First-principles data

BiSb5Se3Te6, two-dimensional (2D) nanosheet, -1.5% uniaxial strain along the shortest lattice vector by CHGNet 0.3.0 (machine-learned potential) -> strain energy 0.261 meV/atom, uniaxial stress (tension positive) -0.149 N/m
cubic BaTiO3 (Pm-3m) by GW (G₀W₀@PBEsol) -> calculated energy gap 3.12 eV [measured: band gap = 3.41 eV (thermal gap from high-temperature equilibrium conductivity (above 600 C), conductivity minimum vs PO2)]
MgCd2ZnSe4 (R3m) by DFT-LDA (remark: doubtful: the cell isn't fully relaxed) -> hole conductivity effective mass (directional harmonic mean) 0.201 m_0
h-MgO, -2.4% (11-20) biaxial strain by SCAN -> lowest zone-center optical phonon frequency (negative if imaginary) 286.8 cm-1
Ca2ZrHfO6 (I4/m) by GGA-PBE -> mean atomic volume 13.3 Å³/atom
AlTaO4 (C2/m) by PET-MAD-S 1.6+D3(BJ) (machine-learned potential) -> mean atomic volume 11.7 Å³/atom [measured: volume = 11.73 Å³/atom (diffraction)]
SiGe (P3m1) by optB88-vdW -> calculated energy gap 0.54 eV [measured: Si0.5Ge0.5 (alloy, amorphous): optical gap = 1.45 eV (film, hydrogenated a-Si,Ge:H, about 50 at.% Ge, glow discharge, Tauc plot)]
ScY2O4Cl (P4/mmm) by SevenNet-0 (machine-learned potential) -> lowest zone-center optical phonon frequency (negative if imaginary) -61.45 cm-1
Sb2SeTe2, two-dimensional (2D) nanosheet, biaxial in-plane strain ε = +4.8% by HSE -> IP 5.66 eV
InGa2AlO6 (Cm) by GGA-PBE (remark: doubtful) -> hole conductivity effective mass (directional harmonic mean) 3.765 m_0
rhombohedral graphite (C) (R-3m), +0.75% biaxial strain in the (0001) plane by rev-vdW-DF2 -> strain perpendicular to the (0001) plane 0.145 %
alpha-Sn by AM05 -> average DOS within approximately ±0.2 eV of the Fermi level 0.065 states/eV per atom
InGaSb2 (P3m1), same cell size and shape as InAlSb2 by r²SCAN -> mean nearest-neighbor separation 2.715 angstrom, average distance from the Ga site to its 4 nearest neighbors 2.710 angstrom
NaMoO2 (R-3m), +1.5% (11-20) biaxial strain by GGA-PBEsol -> average DOS within approximately ±0.2 eV of the Fermi level 0.268 states/eV per atom, mean Fermi velocity ⟨v_F⟩ 6.224 10⁵ m/s, strain energy 4.375 meV/atom, mean in-plane normal stress in the tension-positive convention 4.876 GPa
ZrMoTe4 (Pmn2_1) by DFT-LDA -> average DOS within approximately ±0.4 eV of the Fermi level 0.553 states/eV per atom
HfO2 (P42/nmc), +2% biaxial strain in the (001) plane by CHGNet 0.3.0 (machine-learned potential) -> mean atomic volume 11.6 Å³/atom [measured: unstrained HfO2 (P21/c): volume = 11.53 Å³/atom (diffraction)]
PbB2SnO6 (R-3) by LAK -> E_f -2.28 eV per atom
rock-salt PbSe (Fm-3m), +1.6% biaxial strain parallel to (110), zero out-of-plane strain by GGA-PBEsol -> calculated minimum direct energy gap 0.273 eV [measured: unstrained PbSe (rocksalt, Fm-3m): smallest direct gap = 0.29 eV (300 K)]
Cs2SnI6 (Fm-3m) by GGA-PBEsol -> unit cell dimension a 11.55 angstrom, density ρ 4.933 g/cm^3, mean nearest-neighbor separation 3.142 angstrom [measured: a = 11.653 Å (powder, diffraction)]
KMnMo2O8 (C2/m) by PBE+U -> unit cell dimension a 9.966 angstrom, b-axis length 5.758 angstrom, cell parameter along the c axis 7.355 angstrom, β angle of the conventional unit cell 92.40 degrees
Ga3AlO6 (R3), +1% (0001) biaxial strain by GFN1-xTB (tight binding) -> mean atomic volume 10.5 Å³/atom
La2Sc2SnSi (I4mm) by r²SCAN (remark: doubtful: it includes the strain energy of another functional's geometry) -> E_f -0.70 eV per atom
TaNbC (P3m1), P3m1 order with 17% unlike pairs by r²SCAN -> density ρ 11.33 g/cm^3, mean nearest-neighbor separation 2.194 angstrom, unit cell dimension a 3.123 angstrom, cell parameter along the c axis 14.88 angstrom
Mg16GdGa12 (I-43m) by PBE+U -> net spin moment 0.25 μB per atom